Simulation summary

Q: What does r2SCAN+D3(BJ)-ATM give for Cd2 Hg3 S8 Zn3 (P-4, no. 81)?
A: The calculated widest band gap in the vicinity of the Fermi level is 1.119 eV and the calculated energy gap between occupied and unoccupied states is 1.119 eV.

Q: What does HSE06+D3(BJ) give for Sn substituting for Ga in GaPSe4 (P-42c) (1 in 4)?
A: The calculated widest band gap in the vicinity of the Fermi level is 0.842 eV, the calculated energy gap between occupied and unoccupied states is 0.486 eV, the net spin magnetic moment per cell is 1 μ_B and the largest local spin magnetic moment μ_spin is 0.153 μ_B.

Task: estimate the MEAM (force field) result for Mn1 Ni5 (Cmmm, no. 65).
Answer: softest optical mode frequency at q = 0 (negative if unstable) 181.3 cm⁻¹

Task: estimate the PBEsol result for a (010) slab of As1 Se5 Y6 (C2/m, no. 12) (18.1-Å-thick slab).
Answer: density of states within about 0.2 eV of the Fermi energy 0.462 states/eV per atom

Task: estimate the MACE-MPA-0 (machine-learned potential) result for neutral antisite vanadium on the Mn sublattice in In1 Mn1 V6 (Pm-3, no. 200) (32-site supercell, all Δμ = 0 relative to the elemental phases).
Answer: E_f 0.46 eV

Q: What does BEEF-vdW give for SrZn2P2 (P-3m1)?
A: The calculated widest band gap in the vicinity of the Fermi level is 0.874 eV and the calculated energy gap between occupied and unoccupied states is 0.874 eV.
Experimentally, it has a band gap of 1.7 eV (powder, diffuse reflectance).

Q: What does BEEF-vdW give for a (10-10) slab of As2 Ir1 Sc6 (P-62m, no. 189) (6.3-Å-thick slab) (remark: doubtful: it includes the strain energy of another functional's geometry)?
A: The specific surface energy is 1.00 J/m².

Task: estimate the HSE06+D3(BJ) result for neutral antisite I on the Cl sublattice in Cl1 I1 Nb1 Se2 (P-1, no. 2) (30-site supercell, all Δμ = 0 relative to the elemental phases) (remark: doubtful: it includes the strain energy of another functional's geometry).
Answer: E_f 0.58 eV

Task: estimate the N12-SX result for a (010) slab of B1 Cu1 Se2 (Pna2_1, no. 33) (3.7-Å-thick slab).
Answer: CBM depth below vacuum 3.46 eV

Q: What does BLYP give for the (11-20) surface of SrFeO6I (P312) (10.4 Å film) (remark: not the ground state)?
A: The net spin moment is 0.44 μB per atom.

Q: What does PET-MAD-S 1.6+D3(BJ) (machine-learned potential) give for Ag2 Al2 Se3 Te1 (C2, no. 5)?
A: The polycrystalline transverse sound velocity is 1.787 km/s and the θD from the mean sound velocity is 203.3 K.

Q: What does r2SCAN give for Se8 Ti7 Zr1 (Cm, no. 8)?
A: The volume per atom is 18.0 A^3/atom.

Q: What does r2SCAN+rVV10 give for LiZrRhSn (F-43m)?
A: The calculated widest band gap in the vicinity of the Fermi level is 1.495 eV and the calculated energy gap between occupied and unoccupied states is 1.495 eV.

Q: What does r2SCAN give for a neutral Sr vacancy defect (site 1 of 2) in Ga8 Mg3 Sr3 (C2/m, no. 12) (28-atom supercell)?
A: The density of states within about 0.4 eV of the Fermi energy is 0.297 states/eV per atom.

Q: What does PBEsol give for a (110) slab of Cr1 Mn1 Ti1 V1 (P4mm, no. 99) (10.2-Å-thick slab)?
A: The density of states within about 0.2 eV of the Fermi energy is 1.212 states/eV per atom.

Q: What does r2SCAN give for the neutral Mo self-interstitial in Mo1 Pd12 (Im-3, no. 204) (supercell of 26 atoms, under palladium-rich conditions)?
A: The E_f is 2.37 eV.

Q: What does PET-OMAD-S (machine-learned potential) give for Ga incorporated on the B sublattice in W2B (ditungsten boride) (I4/mcm, no. 140) (substitution level 1/8)?
A: The substitutional energy is 2.25 eV.

Q: What does r2SCAN+SOC give for a (010) slab of Br5 Ca4 P1 (C2/m, no. 12) (4.2-Å-thick slab)?
A: The CBM depth below vacuum is 2.62 eV.

Task: estimate the r2SCAN result for Pt incorporated on the Al sublattice (site 4 of 7) in Al4 Mo1 (Cm, no. 8) (substitution level 1/24).
Answer: substitutional energy -0.95 eV

Task: estimate the TM result for Hg incorporated on the In sublattice in In1 Mg2 N4 P1 (Pmn2_1, no. 31) (substitution level 1/8) (remark: doubtful: it includes the strain energy of another functional's geometry).
Answer: substitutional energy 3.05 eV

Q: What does HSE06 give for a (001) slab of Ba7 O1 Sb4 (C2/m, no. 12) (9.7-Å-thick slab)?
A: The CBM depth below vacuum is 1.45 eV.

Task: estimate the PBEsol result for a (010) slab of Mo1 N3 Ta2 (Pmc2_1, no. 26) (8.9-Å-thick slab).
Answer: density of states within about 0.2 eV of the Fermi energy 0.566 states/eV per atom

Q: What does PBEsol+D3 give for Ag3 Ca4 Cu1 F4 Te4 (I-42m, no. 121)?
A: The calculated bandgap energy is 1.38 eV.

Task: estimate the SevenNet-l3i5 (machine-learned potential) result for Lu incorporated on the Y sublattice in Mg1 Sn9 Y2 (P4/mmm, no. 123) (substitution level 1/4).
Answer: substitutional energy 0.41 eV

Task: estimate the HSE06 result for La substituting for Sr in SrFeB (P4/nmm) (1 in 8).
Answer: density of states within about 0.4 eV of the Fermi energy 0.359 states/eV per atom, spin polarization near EF 6.25 %, net spin magnetic moment per cell 11.42 μ_B and largest local spin magnetic moment μ_spin 1.616 μ_B

Q: What does r2SCAN+rVV10 give for Fe incorporated on the Ni sublattice in Cu3 Ni1 Pt1 (C2, no. 5) (substitution level 1/7)?
A: The density of states within about 0.4 eV of the Fermi energy is 0.708 states/eV per atom, the spin polarization near EF is -30.17 %, the net spin magnetic moment per cell is 5.672 μ_B and the largest local spin magnetic moment μ_spin is 3.350 μ_B.

Q: What does HSE06 give for a (010) slab of LaSb2 (lanthanum diantimonide) (P2_1/c, no. 14) (7.3-Å-thick slab) (remark: doubtful)?
A: The work function Φ is 3.62 eV.

Task: estimate the LDA result for a neutral Te vacancy defect (next to 3 Cu and 1 In) in CuInTe2 (copper indium telluride) (R3m, no. 160) (28-site supercell, all Δμ = 0 relative to the elemental phases) (remark: doubtful: it includes the strain energy of another functional's geometry).
Answer: E_f 1.63 eV

Q: What does HSE06 give for a (110) slab of Au4 Cu5 Zn1 (C2/m, no. 12) (11.2-Å-thick slab)?
A: The density of states within about 0.2 eV of the Fermi energy is 0.251 states/eV per atom.

Task: estimate the PBEsol result for a (110) slab of Ag2 Al1 Y3 (P4/mmm, no. 123) (5.0-Å-thick slab).
Answer: work function Φ 3.32 eV

Q: What does r2SCAN give for a neutral Zn vacancy defect in Cd3 S2 Te2 Zn1 (P3m1, no. 156) (32-site supercell, all Δμ = 0 relative to the elemental phases)?
A: The E_f is 2.87 eV.

Task: estimate the PBEsol result for Pd incorporated on the Au sublattice in Au1 Cu1 Zr1 (P-6m2, no. 187) (with 6.25% palladium).
Answer: density of states within about 0.4 eV of the Fermi energy 0.631 states/eV per atom